DFT results

Pt (platinum) / GGA-PBEsol / Hill-averaged Poisson ratio: 0.394 / isotropic aggregate VP: 4.186 km s⁻¹ / S-wave velocity of the polycrystalline material: 1.750 km s⁻¹ / Debye temperature from elastic constants: 238.9 K; vs measured: Poisson's ratio = 0.39, longitudinal speed of sound = 4.08 km/s (polycrystal), transverse speed of sound = 1730 m/s, or 1.73 km/s (293 K), Debye temperature = 233 K (approximate value)
WTa₃ [P4/mmm] / GGA-PBE / DOS within ~0.2 eV of EF: 1.047 states/eV per atom / average vF: 5.715 10⁵ m/s
ZnO (zinc(II) oxide), (0001)-plane biaxial strain: +2.4% / Tersoff (force field) / E(ε) − E(0): 9.360 meV atom⁻¹ / average in-plane stress (σxx + σyy)/2 (tensile > 0): 5.282 GPa
Al₂ScInN₄ [R-3m] / GGA-PBEsol / density: 5.549 g/cm³ / mean nearest-neighbour (NN) spacing: 2.124 Å / length of lattice vector a: 3.054 Å / lattice parameter c: 29.99 Å / average distance from the Al site to its 6 nearest neighbors: 2.087 Å
hexagonal lanthanum(III) oxide [P-3m1], external pressure of 5 GPa / PET-MAD-S 1.6 (machine-learned potential) / atomic volume: 15.6 Å^3/atom; vs measured: La2O3 (Ia-3) at ambient pressure: volume = 18.62 Å³/atom (diffraction)
ZrAgCuAl [P4mm], in the TiAgCuAl lattice / GGA-PBEsol / mean nearest-neighbour (NN) spacing: 2.592 Å / average distance from the Zr site to its 12 nearest neighbors: 2.882 Å
Sc2C [P-3m1], on the lattice of Ta2C / GGA-PBEsol / frequency of the lowest Γ-point optical mode (negative values denote imaginary frequencies): 252.8 cm^-1
InAu₂Sb [P-6m2] / PET-MAD-S 1.6 (machine-learned potential) / C44: 26.51 GPa / Hill-averaged Poisson ratio: 0.365 / isotropic aggregate VP: 3.184 km s⁻¹ / S-wave velocity of the polycrystalline material: 1.467 km s⁻¹ / Debye temperature from elastic constants: 173.9 K
2H-zinc(II) sulfide / PET-OMat-S (machine-learned potential) / lattice thermal conductivity (κxx + κyy + κzz)/3 at room temperature: 32.04 W m-1 K-1 / lattice contribution to the thermal conductivity normal to the c axis at room temperature: 31.68 W m-1 K-1 / κL,c(300 K): 32.77 W m-1 K-1 / average lattice thermal conductivity of the isotopically pure crystal at room temperature: 35.17 W m-1 K-1; vs measured: ZnS (phase not stated): thermal conductivity = 27 W/(m K) (grade ZnS(m)); ZnS (wurtzite, P63mc): thermal conductivity = 27 W/(m K) (in the basal plane); ZnS (zincblende, F-43m): thermal conductivity = 26.4 W/(m K) (273 K, mineral)
L10 AuCu [P4/mmm], at 6 GPa / GGA-PBEsol (remark: without LO-TO splitting) / highest-frequency Γ mode without LO–TO splitting: 222 cm^-1
TiNbMoRh [F-43m] / GGA-PBEsol / frequency of the lowest Γ-point optical mode (negative values denote imaginary frequencies): 195.2 cm^-1 / electron-phonon coupling constant λ: 0.288 / mean free path le of conduction electrons at room temperature: 10.73 nm
Mo (molybdenum), +1.5% [001]/[110] shear strain / r2SCAN meta-GGA / DOS within ~0.2 eV of EF: 0.565 states/eV per atom / average vF: 8.273 10⁵ m/s / direction-averaged Drude plasma frequency: 8.658 eV / mean ρ0 × λ over crystal directions: 6.252 10⁻¹⁶ Ω m² / shear stress τ: 1.593 GPa; vs measured: Mo (Im-3m): product of resistivity and mean free path = 6.2 10⁻¹⁶ Ω m² (film, 295 K, by Fuchs' model, Fuchs-Sondheimer fit of resistivity against thickness); unstrained Mo (Im-3m): plasma energy = 7.5 eV